| Crystal | Symmetry | Method | Remark | Result | lab value |
|---|---|---|---|---|---|
| Pt2 Sc1 Zn1 | I4/mmm | HISS | - | elastic Debye temperature 324.7 K | - |
| LiNa2CuO2 | I4/mmm | AM05 | - | elastic constant C33 237.0 GPa; elastic constant C44 15.87 GPa; Poisson's ratio (Hill average) 0.256; longitudinal speed of sound in a polycrystal 5.591 km/s; transverse speed of sound in a polycrystal 3.201 km/s; elastic Debye temperature 437.4 K | - |
| Ga1 Nb1 O4 | F-43m | PBEsol | - | volume 25 Å³/atom | Ga1 Nb1 O4 (C2): volume 12.59 Å³/atom (diffraction) |
| Ge1 Os2 Ti1 | Fm-3m | PET-MAD-S 1.6 (machine-learned potential) | - | lowest optical phonon at the zone centre (negative if imaginary) 181.9 cm⁻¹ | - |
| Al3 As2 P1 | Imm2 | rSCAN | doubtful: it includes the strain energy of another functional's geometry | energy of formation -0.7 eV/atom | - |
| Cs2 F5 K2 Rb1 | C2/m | r²SCAN+rVV10 | - | energy of formation -2.9 eV/atom | - |
| Ba3 O9 Pb1 Ta2 | P-3m1 | OFR2 | - | mean electron mass 1.42 m_e | - |
| Be1 Cd2 Se8 Zn5 | R3m | HSE06 | - | density 5.206 g/cm³; mean distance to the nearest neighbour 2.444 Å; lattice constant a 4.051 Å; lattice constant c 80.27 Å; mean distance from the Se site to its 4 nearest neighbours 2.494 Å | - |